First-principles data

## Sc2V2PtCu (P4/mmm)
PBEsol results
D(E) averaged from about 0.2 eV below to about 0.2 eV above EF: 0.922 states/eV per atom

## HfTiO4 (C2/m), +3% biaxial strain in the (010) plane
PBE results
theoretical minimum vertical band gap: 2.878 eV

## SnPtS4 (P2/m), same cell size and shape as TiPtS4
r2SCAN+D3(BJ) results
average nearest-neighbour interatomic distance: 2.387 angstrom
average distance from the Sn site to its 6 nearest neighbors: 2.497 angstrom

## SiGe7 (P-43m)
r2SCAN results
frequency of the lowest Γ-point optical mode (negative values denote imaginary frequencies): 82.41 cm-1

## α-Ga2O3 (R-3c), -2% uniaxial strain along [0001]
GFN1-xTB (tight binding) results
average volume per atom: 10.3 Å³/atom
experimental value: unstrained Ga2O3 (C2/m): volume 10.44 Å³/atom (273 K, diffraction)

## BiSb3Se2Te4 (R3m), -4.5% biaxial strain in the (0001) plane, other dimensions held
LDA results
strain energy: 47.88 meV atom⁻¹
average in-plane normal stress (+ tensile, − compressive): -6.222 GPa

## B2 CoFe (Pm-3m)
PBE results
θD from the mean sound velocity: 490.5 K

## Ir2PtCuAl4 (Pm), -1% uniaxial strain along [100]
PBE results
a: 5.325 angstrom
b lattice parameter: 2.896 angstrom
unit-cell parameter c: 7.789 angstrom
calculated density: 10.86 g/cm3
average nearest-neighbour interatomic distance: 2.585 angstrom
shortest center-to-vertex distance in the Cu coordination polyhedron: 2.652 angstrom